Calculated properties

SOGGA gives Ca₆La₃SrK₂ in I4mm an electronic density of states near the Fermi level (within about 0.4 eV) of 1.345 states/eV per atom.
HSE06+D3(BJ) predicts that HfSn₂S₂Se₄ in P3m1 has a theoretical energy gap of 1.2 eV.
PBEsol gives Zn₂SrO₃ in Immm ((001) biaxial strain, ε = -4.5%) a mean atomic volume of 12 A^3/atom.
DD-PBE0 gives Bi₂SSeCl₂ in Cm a theoretical energy gap of 2.1 eV.
r²SCAN predicts that CsPH2 in Imm2 has a harmonic mean of the directional hole effective masses of 0.760 m_e.
PBEsol predicts that W2Co in I4/mcm has a lowest Γ-point phonon frequency excluding acoustic modes (imaginary reported as negative) of 48.21 cm⁻¹.
TM predicts that AuRbC₂ in P4/mmm has a theoretical energy gap of 1.9 eV.
r²SCAN predicts that NiCrBaAs₂ in I-4m2 ((100) biaxial strain, ε = +2.4%) (remark: doubtful) has a mean atomic volume of 22 A^3/atom.
r2SCAN+D3(BJ) gives cubic BN (uniaxial [001] strain of +2%) a mean atomic volume of 6 A^3/atom. In experiments on unstrained BN (F-43m), the volume is 5.91 Å³/atom (diffraction).
HSE06+D3 predicts that HfMo2O8 in P-3m1 (-3.6% biaxial strain in the (0001) plane, other dimensions held) has a theoretical energy gap of 4.8 eV.
HSEsol predicts that ZnMg₂O₃ in I4/mmm has a theoretical minimum direct band gap of 5.088 eV.
r²SCAN predicts that Mo₃WTa in I4mm has an electronic density of states near the Fermi level (within about 0.2 eV) of 0.351 states/eV per atom, an intraband plasma frequency ω_p (isotropic average) of 6.402 eV, an ab-plane unscreened plasma frequency of 6.545 eV, a c-axis unscreened plasma energy of 6.106 eV, a directionally averaged resistivity–mean free path product of 10.85 10⁻¹⁶ Ω m² and an ab-plane ρ × λ of 10.45 10⁻¹⁶ Ω m².